DFT results

At the GGA-PBEsol level, PdVSe4 [P-3m1] shows a G of 21 GPa and an elastic modulus of 55 GPa.
According to r²SCAN, VO2F [P1, triclinic] has a G of 42 GPa and an elastic modulus of 86 GPa.
According to r²SCAN, wurtzite BP has a G of 174 GPa and an elastic modulus of 389 GPa. Experimentally, BP (F-43m) has a shear modulus of 136 GPa and a Young's modulus of 362 GPa (polycrystal, nanoindentation).
At the r2SCAN+U level, Ti2Si2O7 [P-1, triclinic] shows a G of 74 GPa and an elastic modulus of 193 GPa.